{"compound": "HfIr", "space_group": "I-43m", "method": "DFT (r2SCAN)", "mass density [g cm⁻³]": 17.51, "formation energy ΔEcp relative to the most competing phases [meV/atom]": 109, "cohesive energy of the solid [eV atom⁻¹]": 7.69, "D(EF) [per eV per atom]": 0.64}
{"compound": "Br3Ti", "space_group": "P-1", "measured": "Br3Ti (phase not stated): formation enthalpy = -548.5 kJ/mol (298 K)", "method": "r²SCAN+rVV10", "enthalpy of formation [eV atom⁻¹]": -1.44}
{"compound": "Cu4KMgO13V3", "space_group": "P2_1/m", "method": "DFT (r2SCAN)", "net magnetization [μB per atom]": 0.00}
{"compound": "GaPt3Pu2", "space_group": "R-3m", "method": "DFT (PBE)", "enthalpy of formation [eV atom⁻¹]": -0.83}
{"compound": "ZrCu2As2", "space_group": "P-3m1", "method": "DFT (r2SCAN)", "net magnetization [μB per atom]": 0.00}
{"compound": "Ac2CoNiO6", "space_group": "R-3", "method": "hybrid DFT (HSE06)", "mean atomic volume [A^3/atom]": 11.8}
{"compound": "purple plague (Al2Au)", "space_group": "Fm-3m", "measured": "density = 7.5 g/cm³ (C1)", "method": "DFT (r2SCAN)", "mass density [g cm⁻³]": 7.68, "formation energy ΔEcp relative to the most competing phases [meV/atom]": -183, "cohesive energy of the solid [eV atom⁻¹]": 4.02, "D(EF) [per eV per atom]": 0.29}
{"compound": "Zr2NbTl", "space_group": "Fm-3m", "method": "DFT (PBE)", "mean atomic volume [A^3/atom]": 21.5}
{"compound": "Cl6Cs2Pu", "space_group": "P-3m1", "method": "r²SCAN+rVV10", "mass density [g cm⁻³]": 4.24, "formation energy ΔEcp relative to the most competing phases [meV/atom]": -119, "cohesive energy of the solid [eV atom⁻¹]": 3.81}
{"compound": "HgLu2O6Ti", "space_group": "R3", "method": "DFT (r2SCAN)", "mean atomic volume [A^3/atom]": 13.3}
{"compound": "CsRbSn2Br6", "space_group": "Fm-3m", "method": "HSEsol", "calculated minimum direct band gap [eV]": 0.62, "calculated band gap with SOC [eV]": 0.24, "mass density [g cm⁻³]": 4.05, "formation energy ΔEcp relative to the most competing phases [meV/atom]": 26}
{"compound": "CdEuPb", "space_group": "P6_3mc", "method": "DFT (r2SCAN)", "mean atomic volume [A^3/atom]": 29.0}
{"compound": "CuO6RuSr2", "space_group": "Cm", "method": "DFT (r2SCAN)", "mean atomic volume [A^3/atom]": 11.9}
{"compound": "Co2PdTa4Se12", "space_group": "C2/m", "method": "r²SCAN+rVV10", "net magnetization [μB per atom]": 0.00}
{"compound": "BiBr3Cs4", "space_group": "Imma", "method": "HSE06+D3", "calculated energy gap [eV]": 0.00}
{"compound": "AsNi3Sc2", "space_group": "P6_3/mmc", "method": "DFT (r2SCAN)", "mass density [g cm⁻³]": 6.76, "formation energy ΔEcp relative to the most competing phases [meV/atom]": 84, "cohesive energy of the solid [eV atom⁻¹]": 4.86, "D(EF) [per eV per atom]": 0.63}
{"compound": "Cs2O7Sm4", "space_group": "R32", "method": "DFT (r2SCAN)", "mean atomic volume [A^3/atom]": 27.4}
{"compound": "Mg2MnO3", "space_group": "P-3m1", "system": "transition: Néel", "method": "r²SCAN+U fit to orders", "paramagnetic Curie temperature θp by total-energy mapping of magnetic orders [K]": -274}
{"compound": "Rb2S", "space_group": "P4_2/mnm", "measured": "Rb2S (Fm-3m): formation enthalpy = -88 kcal/mol, or -1.27 eV/atom", "method": "r²SCAN+rVV10", "enthalpy of formation [eV atom⁻¹]": -1.09}
{"compound": "Al9Ba5", "space_group": "R-3m", "method": "DFT (r2SCAN)", "net magnetization [μB per atom]": 0.00}
{"compound": "C2K2O4", "space_group": "Pbam", "measured": "volume = 14.35 Å³/atom (diffraction)", "method": "r²SCAN+rVV10", "mean atomic volume [A^3/atom]": 13.8}
{"compound": "KAl2H7", "space_group": "P-1", "method": "DFT (r2SCAN)", "mass density [g cm⁻³]": 1.48, "cohesive energy of the solid [eV atom⁻¹]": 2.62}
{"compound": "zircon-type O4PSc", "method": "diffusion Monte Carlo on cohesion (with LDA's fixed nodes, against r²SCAN+rVV10)", "DMC correction to the cohesive energy [eV atom⁻¹]": -0.09}
{"compound": "P4S13", "space_group": "P1", "method": "PBE+D3", "enthalpy of formation [eV atom⁻¹]": -0.05}
{"compound": "BeRh4Sc2Ti", "space_group": "P4/mmm", "system": "no spin", "method": "DFT (r2SCAN)", "mean atomic volume [A^3/atom]": 14.6}
{"compound": "arsenopyrite-type RuSbTe", "method": "DFT (r2SCAN)", "mean atomic volume [A^3/atom]": 22.4}
{"compound": "Ba2IP", "space_group": "R-3m", "method": "DFT (PBE)", "net magnetization [μB per atom]": 0.00}
{"compound": "scheelite-type AsEuO4", "method": "DFT (r2SCAN)", "remark": "the magnetic order is undecided", "largest local moment [μ_B]": 5.97, "μ0M [T]": 0.95, "E(lowest non-FM order) − E(FM) [meV per magnetic atom]": 0.0}
{"compound": "Be2Rh3Si", "space_group": "P-3m1", "method": "DFT (r2SCAN)", "net magnetization [μB per atom]": 0.00}
{"compound": "Fe4P12Pa", "space_group": "Im-3", "method": "DFT (r2SCAN)", "enthalpy of formation [eV atom⁻¹]": -0.56}
{"compound": "AgBrI8", "space_group": "P1", "method": "r²SCAN+rVV10", "mass density [g cm⁻³]": 5.27, "formation energy ΔEcp relative to the most competing phases [meV/atom]": 2, "cohesive energy of the solid [eV atom⁻¹]": 1.69}
{"compound": "LuYFe3Co", "space_group": "R3m", "method": "DFT (r2SCAN)", "net magnetization [μB per atom]": 1.15}